Q: What does r²SCAN+U give for CoAl2O4 (space group P3m1)?
A: The average volume per atom is 9.5 Å3/atom.

Q: What does r2SCAN give for ScCuAl (space group P-62m)?
A: The mean Sc Bader volume is 11.4 Å³, the mean Cu Bader volume is 23.9 Å³ and the mean Al Bader volume is 14.2 Å³.

Task: estimate the r2SCAN result for ZrCrSi (space group P4/nmm).
Answer: unscreened plasma energy of the conduction electrons 3.31 eV, smallest principal value of unscreened ħω_p 1.94 eV, lowest plasmon energy 17.54 eV, opaque-surface solar absorptance α_sol 47 %, light transmittance τv of a 10 nm layer 24 % and spectral extent of optical hyperbolicity 0.00 eV

Q: What does r²SCAN+rVV10 give for CsHgBr2F (space group P2_1/m)?
A: The mean net atomic charge of Cs from Bader analysis is 0.88 e, the mean net atomic charge of Hg from Bader analysis is 0.88 e, the mean net atomic charge of Br from Bader analysis is -0.51 e and the mean net atomic charge of F from Bader analysis is -0.74 e.

As measured, RbHfF5 (P21/c) has a volume of 14.90 Å³/atom (diffraction).
Q: What does r2SCAN give for RbHfF5 (space group Cmce)?
A: The average volume per atom is 14.9 Å3/atom.

Task: estimate the r2SCAN result for Au6ZnGe (space group I4/mmm).
Answer: per-atom electron population of the occupied Ge(4p) states 2.8 and mean energy of the filled germanium 4p states measured from the Fermi level -4.22 eV

Task: estimate the r2SCAN result for Ba2ScVO6 (space group Fm-3m).
Answer: convex hull distance ΔE_hull 83 meV/atom, cohesive energy Ec 6.20 eV/atom and theoretical density 5.95 g/cc

Q: What does r2SCAN give for TiNbCu4 (space group Immm)?
A: The L* value is 85, the redness (a*) is -4, the CIELAB b* (+ yellow, − blue) is 8 and the C* (CIELAB color) is 9.

Task: estimate the r²SCAN + spin-orbit coupling result for 84R-SiC.
Answer: SOC-induced valence-band spin splitting 0.00 meV and SOC-induced conduction-band spin splitting 0.00 meV

Q: What does r2SCAN give for Ce5O4N (space group I4/m)?
A: The nearest-neighbour bond length d(Ce–N) is 2.50 Å and the nearest-neighbour bond length d(Ce–O) is 2.50 Å.

Q: What does r2SCAN give for Sr2MnZrSe5 (space group Cmc21)?
A: The mean-field ordering temperature is 164 K, the TCW is -166 K, the energy width of the spin-wave spectrum is 18 meV and the maximum spin-wave velocity is 11 km/s.

Q: What does r2SCAN give for PdSnSb (space group P21/c)?
A: The elastic stiffness C46 is 0.4 GPa.

Q: What does r2SCAN give for Er3Cu4Sn4 (space group Immm)?
A: The Drude plasma frequency is 3.20 eV, the rms Fermi velocity ⟨v_F²⟩^(1/2) is 6.43 ×10⁵ m/s, the resistivity–mean free path product (ρλ) is 32.9 ×10⁻¹⁶ Ω m², the minimum plasma frequency is 2.55 eV, the Drude plasma energy (maximum over directions) is 3.89 eV and the resistivity–mean free path product along the best axis is 23.8 ×10⁻¹⁶ Ω m².

Task: estimate the r2SCAN result for K5ClF4 (space group R-3m).
Answer: nearest-neighbour bond length d(K–F) 2.69 Å and nearest-neighbour bond length d(K–Cl) 3.03 Å

Q: What does r2SCAN give for SmGa (space group Cmcm)?
A: The total moment (4f moments not included) is 0.29 μB per formula unit, the μ₀M (excl. 4f moments) is 0.066 T and the percent spin polarization at the Fermi level excluding 4f moments is 36.

Task: estimate the r2SCAN result for SrGe2O5 (space group Cmce).
Answer: elastic stiffness C11 332 GPa, elastic stiffness C12 90.0 GPa, elastic stiffness C13 48.8 GPa, elastic stiffness C22 282 GPa, elastic stiffness C23 45.6 GPa and elastic stiffness C33 180 GPa

Task: estimate the r²SCAN+rVV10 result for Bi2AuF12 (space group P-1).
Answer: maximum local spin magnetic moment μ_spin within a sphere 0.57 μ_B

Q: What does r2SCAN give for Pd6Pt3Ga (space group P2_1/m)?
A: The per-atom electron population of the occupied Pd(4d) states is 9.3, the mean energy of the filled palladium 4d states measured from the Fermi level is -2.78 eV, the per-atom electron population of the occupied Pt(5d) states is 9.0, the mean energy of the filled platinum 5d states measured from the Fermi level is -2.94 eV, the per-atom electron population of the occupied Ga(4s) states is 1.1 and the mean energy of the filled gallium 4s states measured from the Fermi level is -7.25 eV.

Task: estimate the r²SCAN+rVV10 shifted to the HSE06 gap result for Fr2AmCl8 (space group C2/m).
Answer: refractive index for 589 nm light polarised at an angle of 31° to the b-axis 1.85, principal index of refraction at λ = 589 nm with vibration direction 32° from c 1.87 and index of refraction at 34° to the a-axis for a wavelength of 589 nm 2.29

Task: estimate the r2SCAN result for Tl2ZrSi3O9 (space group P6_3/m).
Answer: ΔEf -2.77 eV/atom

Task: estimate the r2SCAN result for La2Ni3Si6 (space group Cmmm).
Answer: unscreened plasma energy of the conduction electrons 3.87 eV, smallest principal value of unscreened ħω_p 2.00 eV, lowest plasmon energy 15.91 eV, opaque-surface solar absorptance α_sol 47 %, light transmittance τv of a 10 nm layer 27 % and spectral extent of optical hyperbolicity 0.00 eV

Q: What does r²SCAN+U give for K2MgMnF6 (space group P4/mmm)?
A: The m*_DOS (electrons) is 0.53 m_e, the effective density of states for electrons at T = 300 K is 9.8e+18 per cm³, the ΔE to next CB (same spin) is 0.95 eV, the effective mass (holes) is 7.0 m_e, the mh* (DOS) is 15 m_e and the effective density of states at the valence band edge at 300 K is 1.4e+21 per cm³.

Q: What does r2SCAN give for Ba3Ga2N4 (space group C2/c)?
A: The mean Ba Bader volume is 24.3 Å³, the mean Ga Bader volume is 10.2 Å³ and the mean N Bader volume is 17.1 Å³.

Task: estimate the r2SCAN result for LaAgZn3 (space group Cmcm).
Answer: ΔEf -0.32 eV/atom